Computed values

crystal & space group & case & functional & remark & calculated E_gap [eV] & observed \\
\hline
monoclinic B6As5Sb & #6 & biaxial ε∥ = -2%, (100) plane & sX-LDA & - & 0.96 & - \\
hexagonal Mn4NiC2As & #187 & biaxial ε∥ = +1.6%, (11-20) plane & GGA-PBEsol & - & 0.00 & - \\
rhombohedral Sr2OsBiO6 & #148 & lattice parameters set to Ba2OsBiO6 values & HSE & - & 1.95 & - \\
rhombohedral ordered WS1.5Se0.5 & #160 & ordering with R3m symmetry, 20% of pairs unlike & r2SCAN+D3(BJ)-ATM & - & 0.46 & - \\
monoclinic Pb2Cd2SSe3 & #8 & at 4.5 GPa & sX-LDA & - & 0.73 & - \\
Pb2SeTe & Pmn21 & - & HSE & - & 0.89 & PbSe0.5Te0.5 (alloy, Fm-3m): band gap = 0.3 eV (300 K, optical gap) \\
rhombohedral Ti2SSeTe2 & #160 & - & HISS & - & 1.02 & - \\
rhombohedral HfSeH2 & #160 & - & HSE & - & 1.15 & - \\
TiSiO4 & Cmmm & - & B1WC & - & 2.58 & - \\
MnRh5Ag2 & I4/mmm & on the lattice of MnRh5Cu2 & r²SCAN & - & 0.00 & - \\
Al4N2PSb & Cm & on the lattice of Ga4N2PSb & rev-vdW-DF2 & - & 0.00 & - \\
tetragonal LiLuO2 & #141 & biaxial ε∥ = +1.5%, (110) plane & r²SCAN & - & 4.55 & - \\
TiPt2SSe5 & P3m1 & +2% biaxial strain in the (0001) plane & v2-sregTM & - & 0.00 & - \\
orthorhombic Sr3VN3 & #63 & - & vdW-DF-cx & - & 0.70 & - \\
monoclinic CoCu5 & #10 & - & HSE12s & - & 0.00 & - \\
monoclinic Ba2InSnP & #11 & - & HSE & - & 0.19 & - \\
tetragonal LuSb2O4Cl & #123 & - & WC & - & 0.83 & - \\
trigonal CdPtF6 & #163 & - & HISS & - & 5.58 & - \\
trigonal GaAl2Sb3 & #156 & - & LDA (VWN) & - & 0.42 & - \\
orthorhombic CaMg2CdSe4 & #69 & lattice parameters set to CaMg2MnSe4 values & GGA-PBEsol & doubtful: it relaxed to a cell whose proportions differ from the given one's by over 8% & 1.23 & - \\
tetragonal Cu2YMnSe4 & #121 & - & HSE & - & 0.00 & - \\
hexagonal TaSn2 & #181 & - & DFT-LDA & - & 0.00 & - \\
orthorhombic CdHg4SeTe4 & #44 & - & HISS+SOC & - & 0.20 & - \\
Mo3Re5 & P4/mmm & - & HSE & - & 0.00 & - \\